DFT results

According to PBEsol, monoclinic Al8P5BiAs2 (Pm) has a modulus of rigidity (Hill average) of 40.13 GPa, a Hill-averaged Young's modulus of 102.3 GPa, a maximum zone-centre vibrational frequency of the computational cell of 437.4 cm⁻¹, a mixing enthalpy with respect to Pm Al8P5As3 and Pm Al8P5Bi3 of 9.178 meV atom⁻¹, a Voigt-Reuss-Hill Poisson ratio ν_VRH of 0.274 and a longitudinal acoustic velocity (polycrystalline average) of 6.148 km s⁻¹.

At the PET-MAD-S 1.6 (machine-learned potential) level, Li2AgAsSe2S2 (Fmm2) shows a modulus of rigidity (Hill average) of 13.67 GPa, a Hill-averaged Young's modulus of 36.41 GPa, a maximum zone-centre vibrational frequency of the computational cell of 421.9 cm⁻¹, a mixing enthalpy with respect to I-42m Li2AgAsS4 and I-42m Li2AgAsSe4 of 3.400 meV atom⁻¹, a Voigt-Reuss-Hill Poisson ratio ν_VRH of 0.332 and a longitudinal acoustic velocity (polycrystalline average) of 3.742 km s⁻¹.

According to MACE-MPA-0 (machine-learned potential), hexagonal Na3Ba3PBi2 (P-62m) has a modulus of rigidity (Hill average) of 16.41 GPa, a Hill-averaged Young's modulus of 41.59 GPa, an elastic modulus C11 of 47.49 GPa, an elastic modulus C12 of 20.62 GPa, an elastic modulus C13 of 19.67 GPa and an elastic modulus C33 of 53.74 GPa.

According to PBEsol, Au2Bi3 (P63/mmc) has a modulus of rigidity (Hill average) of 8.05 GPa, a Hill-averaged Young's modulus of 23.37 GPa, an elastic modulus C11 of 91.73 GPa, an elastic modulus C12 of 82.39 GPa, an elastic modulus C13 of 67.82 GPa and an elastic modulus C33 of 106.1 GPa.

According to MACE-MPA-0 (machine-learned potential), monoclinic MnVB6 (Cm) has a modulus of rigidity (Hill average) of 183.9 GPa, a Hill-averaged Young's modulus of 445.6 GPa, a maximum zone-centre vibrational frequency of the computational cell of 829.1 cm⁻¹, a mixing enthalpy with respect to C2/m VB3 and C2/m MnB3 of 14.39 meV atom⁻¹, a Voigt-Reuss-Hill Poisson ratio ν_VRH of 0.212 and a longitudinal acoustic velocity (polycrystalline average) of 10.34 km s⁻¹.

According to SevenNet-l3i5 (machine-learned potential), tetragonal V5Ir4Pt (P4/mmm) has a modulus of rigidity (Hill average) of 97.80 GPa, a Hill-averaged Young's modulus of 261.4 GPa, an elastic modulus C11 of 411.8 GPa, an elastic modulus C12 of 159.3 GPa, an elastic modulus C13 of 224.3 GPa and an elastic modulus C33 of 356.4 GPa.

According to PET-OMat-S (machine-learned potential), Y2ScAlN4 (I-4) has a modulus of rigidity (Hill average) of 42.52 GPa, a Hill-averaged Young's modulus of 115.1 GPa, an elastic modulus C11 of 170.7 GPa, an elastic modulus C12 of 116.4 GPa, an elastic modulus C13 of 112.9 GPa and an elastic modulus C33 of 153.2 GPa.

At the PET-OMAD-S+D3(BJ) (machine-learned potential) level, monoclinic GaAl3As2Sb2 (Pm) shows a modulus of rigidity (Hill average) of 31.67 GPa, a Hill-averaged Young's modulus of 81.18 GPa, a Voigt-Reuss-Hill Poisson ratio ν_VRH of 0.282, an empirical-model Hv of 4.782 GPa, a longitudinal acoustic velocity (polycrystalline average) of 4.792 km s⁻¹ and a shear sound speed (polycrystalline) of 2.642 km s⁻¹.

According to PBEsol, monoclinic Y3Sc3In2N8 (P2/m) has a modulus of rigidity (Hill average) of 114.4 GPa, a Hill-averaged Young's modulus of 284.4 GPa, a Voigt-Reuss-Hill Poisson ratio ν_VRH of 0.244, a longitudinal acoustic velocity (polycrystalline average) of 7.460 km s⁻¹, a shear sound speed (polycrystalline) of 4.343 km s⁻¹ and a Debye temperature (elastic) of 614.4 K.

At the MACE-MPA-0 (machine-learned potential) level, tetragonal RhNi2Al3 (P4/mmm) shows a modulus of rigidity (Hill average) of 81.98 GPa, a Hill-averaged Young's modulus of 213.6 GPa, an elastic modulus C11 of 248.7 GPa, an elastic modulus C12 of 147.8 GPa, an elastic modulus C13 of 144.2 GPa and an elastic modulus C33 of 254.1 GPa.

In experiments on Mg2Si (Fm-3m), the shear modulus is 47.6 GPa (Voigt average from measured stiffnesses), the Young's modulus is 117.7 GPa, the C11 is 121 GPa, the C12 is 22 GPa (300 K), the C44 is 46.4 GPa (300 K) and the Poisson's ratio is 0.18. At the PET-OMat-S (machine-learned potential) level, antifluorite Mg2Si shows a modulus of rigidity (Hill average) of 45.83 GPa, a Hill-averaged Young's modulus of 110.0 GPa, an elastic modulus C11 of 127.0 GPa, an elastic modulus C12 of 28.32 GPa, an elastic modulus C44 of 43.65 GPa and a Voigt-Reuss-Hill Poisson ratio ν_VRH of 0.200.

At the PET-OMat-S (machine-learned potential) level, monoclinic BiAlTe3 (P21/m) shows a modulus of rigidity (Hill average) of 4.69 GPa, a Hill-averaged Young's modulus of 12.64 GPa, a Voigt-Reuss-Hill Poisson ratio ν_VRH of 0.348, a longitudinal acoustic velocity (polycrystalline average) of 1.964 km s⁻¹, a shear sound speed (polycrystalline) of 0.948 km s⁻¹ and a Debye temperature (elastic) of 93.23 K.

At the PET-MAD-S 1.6 (machine-learned potential) level, monoclinic Mg3Au2Zn4 (C2/m) shows a modulus of rigidity (Hill average) of 25.88 GPa, a Hill-averaged Young's modulus of 69.42 GPa, a Voigt-Reuss-Hill Poisson ratio ν_VRH of 0.341, a longitudinal acoustic velocity (polycrystalline average) of 3.748 km s⁻¹, a shear sound speed (polycrystalline) of 1.841 km s⁻¹ and a Debye temperature (elastic) of 236.7 K.

At the MACE-MPA-0 (machine-learned potential) level, InGa3Al2AsSb5 (P1) shows a modulus of rigidity (Hill average) of 24.23 GPa, a Hill-averaged Young's modulus of 62.44 GPa, a maximum zone-centre vibrational frequency of the computational cell of 303.1 cm⁻¹, a mixing enthalpy with respect to C2 Ga4Al2AsSb5 and C2 In4Al2AsSb5 of 6.922 meV atom⁻¹, a Voigt-Reuss-Hill Poisson ratio ν_VRH of 0.288 and an empirical-model Hv of 3.659 GPa.

At the Stillinger-Weber (force field) level, rhombohedral Zn3CdSTe3 (R3m) shows a modulus of rigidity (Hill average) of 25.68 GPa, a Hill-averaged Young's modulus of 67.77 GPa, a maximum zone-centre vibrational frequency of the computational cell of 401.3 cm⁻¹, a mixing enthalpy with respect to P-43m Cd4STe3 and P-43m Zn4STe3 of 9.026 meV atom⁻¹, a Voigt-Reuss-Hill Poisson ratio ν_VRH of 0.319 and a longitudinal acoustic velocity (polycrystalline average) of 4.203 km s⁻¹.

According to PBEsol, Pb3Sn2Se4Te (R3m) has a modulus of rigidity (Hill average) of 30.19 GPa, a Hill-averaged Young's modulus of 75.88 GPa, an elastic modulus C11 of 90.56 GPa, an elastic modulus C12 of 25.17 GPa, an elastic modulus C13 of 40.41 GPa and an elastic modulus C33 of 74.62 GPa.